r2SCAN+rVV10 run on TiAl2 [Cmmm], +1.2% uniaxial strain along [100] finished: density of states within about 0.2 eV of the Fermi level = 0.417 states/eV per atom
DFT-PBE run on double perovskite Cs2AgInBr6 [Fm-3m], on the lattice of Cs2AgBiBr6 finished: calculated smallest direct gap = 0.368 eV [expt.: unstrained Cs2AgInBr6 (Fm-3m): optical gap 2.36 eV (powder, diffuse reflectance)]
WC run on AsNPSb [P3m1] (remark: doubtful: it includes the strain energy of another functional's geometry) finished: formation energy = 0.60 eV/atom
DFT-PBE run on Br6Cs2CuIn [I4/mmm], (110) in-plane biaxial strain of +0.75% finished: electron effective mass = 1.09 m_e
DFT (LDA) run on alpha-Ta finished: density of states within about 0.2 eV of the Fermi level = 1.282 states/eV per atom, mean Fermi velocity = 6.338 10⁵ m/s
DFT (LDA) run on 1T-HfS2 finished: calculated smallest direct gap = 1.571 eV
DFT-PBEsol run on rock salt CsF (remark: without LO-TO splitting) finished: highest zone-center phonon = 119 cm-1 [expt.: CsF (Fm-3m): highest zone-centre phonon 127 cm⁻¹ (film, far-infrared transmission)]
DFT (LDA) run on PtSSe [P21/m] finished: volume = 18.2 Å³/atom
optB86b-vdW run on ordered Nb0.5Ta0.5Mo [Fm-3m], -3% biaxial strain parallel to (001), zero out-of-plane strain finished: calculated band gap = 0.00 eV
SevenNet-l3i5 (machine-learned potential) run on MnNi6Pt [P4/mmm] finished: bulk modulus = 190 GPa
rev-vdW-DF2 run on Ge6S3SeTe2 [C2/m] finished: formation energy = -0.29 eV/atom
HSE06@PBE run on ordered AlP0.8As0.2 [I-4] finished: calculated smallest direct gap = 2.669 eV
DFT-PBE run on HfV3Si4 [Pmm2], +1% biaxial strain in the (100) plane finished: calculated band gap = 0.00 eV
DFT-PBE run on SbVO4 [I-4m2] (remark: not the ground state) finished: magnetic moment = 0.31 μB/atom
HSE06+D3(BJ) run on GaAl2BN4 [P-6m2], at 2 GPa finished: calculated band gap = 3.15 eV
DFT-PBEsol run on MoNbCN [Pmm2] finished: volume = 10.4 Å³/atom
PET-OMAD-S (machine-learned potential) run on GeO8Si2Zr [C2/m], +2.4% biaxial strain parallel to (001), zero out-of-plane strain finished: energy relative to the unstrained cell = 19.10 meV/atom, mean in-plane stress, positive in tension = 12.88 GPa
LAK run on BrPPd2Sb2 [P21] (remark: doubtful: it includes the strain energy of another functional's geometry) finished: formation energy = -0.25 eV/atom
DFT-r2SCAN run on Co2Ge [Pnma] finished: magnetic moment = 0.58 μB/atom
DFT-PBEsol run on rutile IrO2, uniaxial [001] strain of +1% finished: volume = 10.5 Å³/atom [expt.: unstrained IrO2 (P42/mnm): volume 10.68 Å³/atom (diffraction)]
DFT-r2SCAN run on Ba2BiNbO6 [Amm2] finished: volume = 16.9 Å³/atom
r2SCAN+rVV10 run on MgN2Sn [P3m1] finished: calculated band gap = 0.00 eV [expt.: MgN2Sn (alloy, Fm-3m): band gap 2.3 eV]
DFT-PBE run on GeHf5N8 [I-4], -1% biaxial strain in the (001) plane finished: energy relative to the unstrained cell = 2.201 meV/atom, mean in-plane stress, positive in tension = -2.355 GPa
PET-OMAD-S (machine-learned potential) run on wurtzite GaP [P63mc] finished: formation energy = -0.40 eV/atom [expt.: GaP (sphalerite, F-43m): formation enthalpy -24.9 kcal/mol (298 K, from cell with black phosphorus, emf)]
DFT-PBEsol run on AuBeSb [P63mc] finished: volume = 19.6 Å³/atom
HSE06@PBE run on CdGePbS4 [I-4], (001) in-plane biaxial strain of -1.2% (remark: doubtful: the step to a band edge, which was taken from another method's bands, may not hold here) finished: calculated band gap = 2.75 eV
SevenNet-0 (machine-learned potential) run on O2PbSTi [Pmm2] (remark: doubtful: it relaxed to a cell whose proportions differ from the given one's by over 8%) finished: volume = 17.0 Å³/atom
PBEsol+SOC run on B11 AgTi [P4/nmm] finished: density of states within about 0.2 eV of the Fermi level = 0.610 states/eV per atom
vdW-DF2 run on Cd2Ga2O5 [P-3m1], at 4 GPa finished: volume = 12.4 Å³/atom
DFT-PBEsol run on SnGeSiN4 [Pm], +0.5% uniaxial strain along [100] finished: longest distance from Ge to its first shell of neighbours = 1.886 Å, mean transverse strain = -0.131 %
PET-OMat-S (machine-learned potential) run on AlAsPTl [Pmm2] finished: shear modulus (Hill average) = 29.47 GPa, Young's modulus (Hill average) = 75.41 GPa, Poisson's ratio (Hill average) = 0.279, longitudinal speed of sound in a polycrystal = 4.206 km/s, transverse speed of sound in a polycrystal = 2.327 km/s, elastic Debye temperature = 261.5 K
WC run on C15 Co2Zr [Fd-3m], ferromagnetic finished: density of states within about 0.2 eV of the Fermi level = 1.308 states/eV per atom, largest spin moment on one atom = 0.000 μB